First-principles data

PET-OMat-S+D3(BJ) (machine-learned potential) gives C2HgN2 (I-42d) (remark: doubtful: it relaxed to a cell whose proportions differ from the given one's by over 8%) a volume of 21 Å³/atom. In experiments on C2HgN2 (I-42d), the volume is 20.64 Å³/atom (diffraction).